First-principles data

According to SevenNet-l3i5 (machine-learned potential), Al₄N₂PAs (I-42m, no. 121) has a formation energy of -0.7 eV/atom.
At the r2SCAN level, Rb4PdPtH4 (Cmmm) shows a formation energy of -0.3 eV/atom.
According to MACE-MPA-0 (machine-learned potential), MoPd₂Zn (I4/mmm, no. 139) has a formation energy of 0.0 eV/atom.
At the RPA@r2SCAN level, ZrSi (Fm-3m, no. 225) shows a formation energy of -0.7 eV/atom. As measured, ZrSi (phase not stated) has a formation enthalpy of -35.3 kcal/mol (298 K).
According to optB86b-vdW, InSb₃N₂As₂ (P3m1, no. 156) (remark: doubtful: it relaxed to a cell whose proportions differ from the given one's by over 8%) has a formation energy of 0.4 eV/atom.
At the r2SCAN-L level, NiAuAgIn (I-4m2) shows a formation energy of 0.0 eV/atom.
At the LDA level, Pd₃Al (P6₃/mmc, no. 194) (remark: doubtful: it includes the strain energy of another functional's geometry) shows a formation energy of -0.6 eV/atom.
According to WC, Ni₂CuAl (Fm-3m, no. 225) has a formation energy of -0.4 eV/atom. As measured, Ni2CuAl (alloy, Pm-3m) has a formation enthalpy of -155.6 kJ/mol (high-temperature direct reaction calorimetry).
At the MACE-MPA-0 (machine-learned potential) level, Nb₂CSb MAX phase shows a formation energy of -0.5 eV/atom.
According to SevenNet-0+D3(BJ) (machine-learned potential), CuAgSe₄O₁₀ (P-1, no. 2) has a formation energy of -0.7 eV/atom.
According to MACE-MPA-0 (machine-learned potential), MgRuO₄ (P2/c, no. 13) has a formation energy of -1.6 eV/atom.
At the HSE06 level, WMoIrCo (Pmmm, no. 47) (remark: doubtful: a missing or small moment may come from starting with too little spin, or none) shows a formation energy of 0.1 eV/atom.
At the r2SCAN level, Y2ZrC2N (C2/m) shows a formation energy of -1.0 eV/atom.
According to PET-MAD-S 1.6 (machine-learned potential), Zn₂SnTe₄ (P-42m, no. 111) has a formation energy of -0.4 eV/atom.
According to MS0, SrCaAuAg (F-43m) has a formation energy of -0.5 eV/atom.
According to LDA, MnTe₂ (P6₃/mmc, no. 194) (remark: not the ground state; doubtful: it includes the strain energy of another functional's geometry) has a formation energy of 0.1 eV/atom. In experiments on MnTe2 (cubic, Pa-3), the formation enthalpy is -123.4 kJ/mol (298 K).
According to HSE06, YTi₅Al₄ (P4/mmm, no. 123) has a formation energy of -0.2 eV/atom.
At the r2SCAN level, AlPS₂Se₂ (P1, no. 1) shows a formation energy of -0.6 eV/atom.
According to PET-OMAD-S (machine-learned potential), GaAl₅P₃Bi₃ (Pmm2, no. 25) has a formation energy of -0.2 eV/atom.
According to MS-PBEl, LiVOsSi (F-43m, no. 216) has a formation energy of -0.5 eV/atom.
According to PBEsol, SrMnIrAs₂ (F222, no. 22) has a formation energy of -0.6 eV/atom.
At the r2SCAN level, NbMoAs₂ (P3m1, no. 156) shows a formation energy of -0.5 eV/atom.
According to vdW-DF2, Rb2Li2HfSe4 (C222) has a formation energy of -1.4 eV/atom.
At the SevenNet-0 (machine-learned potential) level, Mg₂Cd₂Zn₂Te₅S (C2, no. 5) shows a formation energy of -0.7 eV/atom.
At the r2SCAN level, RuIr₃ (Pmmm, no. 47) shows a formation energy of 0.0 eV/atom.
According to WC, CaY₂SnO₆ (R3, no. 146) (remark: doubtful: it includes the strain energy of another functional's geometry) has a formation energy of -3.0 eV/atom.
At the rSCAN level, HfNbV₂C₄ (P2/m, no. 10) (remark: doubtful: it includes the strain energy of another functional's geometry) shows a formation energy of -0.7 eV/atom.
At the PBEsol level, In₅N₂PAs₂ (R3m, no. 160) shows a formation energy of 0.1 eV/atom.
At the SevenNet-l3i5 (machine-learned potential) level, LuAl (Pm-3m, no. 221) shows a formation energy of -0.4 eV/atom.
At the r2SCAN+D3(BJ)-ATM level, FrK₃I₄ (Cmmm, no. 65) shows a formation energy of -1.9 eV/atom.
At the LDA level, CsGeTeS₂ (P1, no. 1) (remark: doubtful: it includes the strain energy of another functional's geometry) shows a formation energy of -0.6 eV/atom.
According to r2SCAN, Ca₃Mg₂Al (P4/mmm, no. 123) has a formation energy of -0.1 eV/atom.